DFT results

At the PBE0@PBE level, a (11-20) film of lanthanum lutetium oxide (with a thickness of about 8 Å, orientation given in the ordered crystal's own axes) shows a calculated Eg of 5.06 eV.
At the HSE06@PBE level, LiAlF4 [P-43m] shows a calculated Eg of 9.38 eV.
According to vdW-DF, the (11-20) facet of CdMgS2 [R3m, no. 160] (4.1-Å-thick slab) has a calculated Eg of 3.06 eV.
At the B3LYP level, the (001) facet of Sc2YN3 [Cmcm, no. 63] (11.7-Å-thick slab) shows a calculated Eg of 1.59 eV.
According to LDA, Li2N2SO5 [C2] has a calculated Eg of 1.20 eV.
According to HSE06, the (10-10) surface of hexagonal Li3P [P63/mmc] (7.3 Å film) has a calculated Eg of 0.99 eV.
According to rev-vdW-DF2, a (001) film of Rb2CaH4 (about 15 Å thick, with Br for the outermost H) has a calculated Eg of 3.57 eV.
In the lab, AlAs (F-43m) shows a band gap of 2.15 eV (zincblende, 300 K, indirect, excitonic gap, photoluminescence). According to HSE06, zinc-blende AlAs [F-43m] has a calculated Eg of 2.29 eV.
According to HSE06, a sheet of AlInSe2 has a calculated Eg of 2.32 eV.
According to PBE, the (100) facet of CoW2B2 [Immm, no. 71] (7.9-Å-thick slab) has a calculated Eg of 0.00 eV.
As measured, bulk ZnCdSe2 (alloy, F-43m) has a band gap of 2.1 eV (experimental value quoted from Adachi's 2009 compilation). According to HSE06@PBE, the (11-20) facet of ZnCdSe2 [P3m1, no. 156] (4.1-Å-thick slab) has a calculated Eg of 3.30 eV.
Measurements on bulk In2O3 (corundum (α), R-3c) find an optical gap of 3.7 eV. According to HSE06@PBE, the (0001) facet of rhombohedral indium(III) oxide (9.7-Å-thick slab) has a calculated Eg of 2.80 eV.
According to HSE06, ScHfN2 [P4/mmm, no. 123] has a calculated Eg of 0.00 eV.
Experiment gives SnO2 (Pbcn) a band gap of 3.74 eV (film, optical transmission). At the PBEsol level, the (001) facet of α-PbO2-type tin dioxide (10.5-Å-thick slab) shows a calculated Eg of 0.60 eV.
According to HSE06@PBE, HfZr2SnO8 [I-4] has a calculated Eg of 5.53 eV.
Experimentally, bulk SnSe2 (P-3m1) has a band gap of 1.02 eV. At the PBE+D3(BJ) level, a sheet of CdI2-type tin diselenide (layer count 5) shows a calculated Eg of 0.51 eV.
At the r2SCAN level, the (010) facet of Al2AsP [Pmc2_1, no. 26] (13.6-Å-thick slab) shows a calculated Eg of 1.65 eV.
In experiments on bulk Si (4-layer polytype, P63/mmc), the band gap is 1.2 eV (optical transmission). According to HSE06@PBE, the (11-20) facet of 2H-silicon (d_slab = 9.6 Å, hydrogen termination) has a calculated Eg of 1.95 eV.
According to HSE06@PBE, the (010) facet of Ga3As2Sb [Imm2, no. 44] (18.5-Å-thick slab) has a calculated Eg of 1.07 eV.
When InTe (P63/mmc) is measured, the band gap is 1.8 eV (film, 2 layers, scanning tunnelling spectroscopy). At the HSE06@PBE level, a sheet of InTe [R3m] (3 layers) shows a calculated Eg of 1.15 eV.
At the PBEsol level, a (110) film of NiFeBeSi (thickness ≈ 8 Å, Mg substituted for the outermost Be) shows a calculated Eg of 0.00 eV.
At the HSE06@PBE level, a sheet of W3S5Te [Cm, no. 8] (layer count 2) shows a calculated Eg of 1.45 eV.
According to HSE06, the (11-20) surface of MgZnSe2 [R3m] (10.2 Å film) has a calculated Eg of 3.22 eV.
According to PBE, a sheet of GaAlZnP2I2 has a calculated Eg of 1.82 eV.
When YTaO4 (P2/c) is measured, the optical gap is 5.1 eV (at an unstated temperature, from absorption and luminescence, on a powder). According to r2SCAN, YTaO4 [P21] has a calculated Eg of 3.61 eV.
When bulk BeO (P63mc) is measured, the band gap is 10.6 eV. At the HSEsol level, the (100) facet of β-beryllium oxide (11.5-Å-thick slab) shows a calculated Eg of 7.20 eV.
According to PBE0@PBE, a sheet of SnZrF6 [P2/c] (1 layer) has a calculated Eg of 7.08 eV.
In the lab, MgTe (F-43m) shows a band gap of 3.6 eV. According to PBE0, magnesium telluride [F-43m, no. 216] has a calculated Eg of 3.80 eV.
According to PBE, GaAl2In3N6 [Cm, no. 8] has a calculated Eg of 0.74 eV.
According to PBEsol, the (10-10) facet of CoRu [P-3m1, no. 164] (6.9-Å-thick slab) has a calculated Eg of 0.00 eV.
At the GW (G₀W₀@PBE) level, Al5As3Sb2 [C2, no. 5] shows a calculated Eg of 1.77 eV.
According to LDA, Sc2InGa2N5 [Imm2] has a calculated Eg of 1.35 eV.